First-principles data

orthorhombic GaAlSbAs (space group Pmm2) was studied in PBEsol, where its cell volume per atom equals 26 A^3/atom. Within r2SCAN, AlAgF6 (space group R-3) (-3% uniaxial strain along [0001]) is found to have a cell volume per atom of 12 A^3/atom. trigonal Mg3Cd2HgSe6 (space group P3m1) was studied in LDA, where its cell volume per atom equals 26 A^3/atom. tetragonal MgMn4Se2Te3 (space group I-4m2) (AFM, alternating (110) planes) was studied in PBEsol, where its cell volume per atom equals 27 A^3/atom. Within r²SCAN+rVV10, monoclinic In2Ga2P3As (space group Pm) is found to have a cell volume per atom of 23 A^3/atom. Within PBEsol, WCr4Mo2 (space group R-3m) is found to have a cell volume per atom of 13 A^3/atom. Experiment gives InBi (P4/nmm) a volume of 29.88 Å³/atom (diffraction). InBi (space group P4/mmm) was studied in r2SCAN, where its cell volume per atom equals 30 A^3/atom. In experiments on BaBiO3 (C2/m), the volume is 16.35 Å³/atom (diffraction). Within r2SCAN, cubic barium bismuth oxide (space group Pm-3m) is found to have a cell volume per atom of 17 A^3/atom. hexagonal Co3GaGe2 (space group P6/mmm) was studied in PBEsol, where its cell volume per atom equals 13 A^3/atom. Within PBEsol, tetragonal Cr5Ir (space group P4/mmm) (pressurized to 2 GPa) is found to have a cell volume per atom of 12 A^3/atom. Within PBEsol, hexagonal NbAuIn (space group P63/mmc) is found to have a cell volume per atom of 18 A^3/atom. Within HSEsol, tetragonal pentatungsten trisilicide (space group I4/mcm) (pressurized to 12 GPa) is found to have a cell volume per atom of 13 A^3/atom.